Within MACE-MPA-0 (machine-learned potential), TaNb₂N₃ (P6̄2m) is found to have a volume of 10.9 Å³/atom.

Within PET-OMat-S (machine-learned potential), WMoC (P3m1) is found to have a volume of 12.6 Å³/atom.

In the lab, RuAl (Pm-3m) shows a volume of 13.39 Å³/atom (diffraction). Within PET-OMat-S (machine-learned potential), B2 ruthenium aluminide (Pm3̄m) is found to have a volume of 13.6 Å³/atom.

Experiment gives unstrained ZnS (F-43m) a volume of 19.84 Å³/atom (diffraction). zinc-blende ZnS (F4̄3m) (-1% biaxial strain parallel to (001)) was studied in Stillinger-Weber (force field), where its volume equals 19.6 Å³/atom.

In the lab, unstrained Zr (P63/mmc) shows a volume of 23.28 Å³/atom (diffraction). alpha-Zr (P63/mmc) (-1.2% uniaxial strain along [11-20]) was studied in MEAM (force field), where its volume equals 23.1 Å³/atom.

BeCdSSe (P3m1) (-2.4% biaxial strain parallel to (0001)) was studied in PET-OMat-S (machine-learned potential), where its volume equals 20.7 Å³/atom.

As measured, unstrained Ti (P63/mmc) has a volume of 17.64 Å³/atom (diffraction). Within GFN1-xTB (tight binding), alpha-titanium (P6₃/mmc) (+1.5% biaxial strain parallel to (0001)) is found to have a volume of 18.6 Å³/atom.

Experiment gives unstrained KYS2 (R-3m) a volume of 25.54 Å³/atom (293 K, diffraction). KYS₂ (R3̄m) (-1.5% biaxial strain parallel to (0001)) was studied in SevenNet-l3i5+D3(BJ) (machine-learned potential), where its volume equals 24.8 Å³/atom.

Experimentally, K3OI (Pm-3m) at ambient pressure has a volume of 29.49 Å³/atom (diffraction). Within PBEsol+D3(BJ), K₃OI (Pm3̄m) (pressurized to 4 GPa) is found to have a volume of 24.2 Å³/atom.

Within PBEsol, NbAgCuAl (P4mm) is found to have a volume of 15.0 Å³/atom.

When CaZn2P2 (P-3m1) is measured, the volume is 19.31 Å³/atom (diffraction). CaZn2P2 (P-3m1) was studied in BLYP, where its volume equals 20.2 Å³/atom.

In experiments on unstrained TaAl3 (I4/mmm), the volume is 15.75 Å³/atom (293 K, diffraction). Within PBEsol, D022 tantalum trialuminide (-3.6% biaxial strain parallel to (110)) is found to have a volume of 14.7 Å³/atom.

Within PBEsol, TaNb (Pm3̄m) is found to have a volume of 17.6 Å³/atom.

Within PET-OMAD-S (machine-learned potential), MgCaO2 (R-3m) is found to have a volume of 11.4 Å³/atom.

Within SCAN, NaNGeO (R3m) is found to have a volume of 17.1 Å³/atom.

Within CHGNet 0.3.0 (machine-learned potential), Ca2PdO3 (Immm) is found to have a volume of 13.6 Å³/atom.

GaB₂N₂P (I4̄m2) was studied in r2SCAN+rVV10, where its volume equals 9.6 Å³/atom.

Within PBEsol, anti-CdI2-type dititanium oxide is found to have a volume of 11.9 Å³/atom.

Within EAM (force field), PtCuAl₃ (P3m1) (remark: doubtful: it relaxed to a cell whose proportions differ from the given one's by over 8%) is found to have a volume of 15.8 Å³/atom.

Within SCAN, TaW₂ (I4/mmm) is found to have a volume of 16.1 Å³/atom.

InAl₃As₄ (P4̄3m) was studied in LDA, where its volume equals 23.5 Å³/atom.

Ta₃NbC₄ (Pm3̄m) was studied in PBE, where its volume equals 11.2 Å³/atom.

When ScS (Fm-3m) is measured, the volume is 17.23 Å³/atom (diffraction). scandium monosulfide (ScS) (P6₃/mmc) was studied in r2SCAN, where its volume equals 18.0 Å³/atom.

MgZnSe₂ (R3m) was studied in PBE, where its volume equals 25.2 Å³/atom.

In experiments on unstrained AlN (P63mc), the volume is 10.43 Å³/atom (diffraction). w-aluminum nitride (+4.5% biaxial strain parallel to (0001)) was studied in MEAM (force field), where its volume equals 10.7 Å³/atom.

PbBe2P2 (P-3m1) was studied in PBEsol, where its volume equals 16.7 Å³/atom.

When unstrained Pt2Si (I4/mmm) is measured, the volume is 15.49 Å³/atom (diffraction). Pt2Si (I4/mmm) (+2.25% uniaxial strain along [100]) was studied in vdW-DF-C09, where its volume equals 15.6 Å³/atom.

Pd₂CuAu (P3m1) was studied in optB88-vdW, where its volume equals 15.3 Å³/atom.

GeSi3 (R3m) was studied in LDA, where its volume equals 20.2 Å³/atom.

NaZnAs (P4/nmm) was studied in LDA, where its volume equals 19.0 Å³/atom.

In the lab, Al4C3 (R-3m) at ambient pressure shows a volume of 11.42 Å³/atom (diffraction). rhombohedral aluminium carbide (pressurized to 16 GPa) was studied in PBEsol, where its volume equals 10.6 Å³/atom.

Experiment gives unstrained LiGa (Fd-3m) a volume of 14.54 Å³/atom (diffraction). LiGa (Fd3̄m) (-3% biaxial strain parallel to (001)) was studied in MACE-MPA-0 (machine-learned potential), where its volume equals 15.1 Å³/atom.